Calculated properties

With PBEsol, we obtain for GeSi9 (Imm2) (+6.75% shear deformation between [100] and [001]) a ⟨dNN⟩ of 2.332 Å, a shortest Ge nearest-neighbour distance of 2.357 Å and a longest Ge–neighbour distance in the first coordination sphere of 2.423 Å.
Measurements on ZnS (F-43m) find a volume of 20.51 Å³/atom (diffraction). Calculations on cubic zinc monosulfide with CHGNet 0.3.0 (machine-learned potential) yield a mean atomic volume of 20.2 Å³/atom.
With HSE06@PBE, we obtain for Li6ZnS4 (P63mc) a calculated Eg of 4.06 eV.
With SevenNet-0 (machine-learned potential), we obtain for Zr4Co7Ge6 (Im-3m) (+1.2% (111) biaxial strain) a mean atomic volume of 14.7 Å³/atom.
With PBE, we obtain for PtNi2 (P-3m1) a formation enthalpy of -0.01 eV atom⁻¹.
Calculations on TaW2MoP4 (Pmm2) (+2% strain applied along the [100] axis) with LDA yield a density of states within about 0.2 eV of the Fermi energy of 0.407 states/eV per atom.
Calculations on ZrGe2SiO8 (C2/m) with LDA yield a formation enthalpy of -2.64 eV atom⁻¹.
With r2SCAN+D3(BJ), we obtain for Ga5Al3Se8 (P3m1) (-2% (0001) biaxial strain) an electron effective mass m* of 0.61 m₀.
With PBE+U, we obtain for Sr2RhMnO6 (P-3m1) a magnetic moment per atom of 0.40 μ_B/atom.
With r2SCAN, we obtain for MoGeSi (P4/mmm) a density of states within about 0.2 eV of the Fermi energy of 0.103 states/eV per atom.
With rev-vdW-DF2, we obtain for W2Mo2SeTe7 (Pm) (-1.5% strain applied along the [010] axis) a mean atomic volume of 24.6 Å³/atom.
Calculations on CaMnSe3 (I4/m) ((110) plane strained biaxially by +1.5%, remaining dimensions unchanged) with PBE (remark: not the ground state; doubtful: the cell's symmetry or starting geometry may have kept it from a lower structure) yield a ⟨dNN⟩ of 2.648 Å, a shortest Mn nearest-neighbour distance of 2.412 Å and a longest Mn–neighbour distance in the first coordination sphere of 2.438 Å.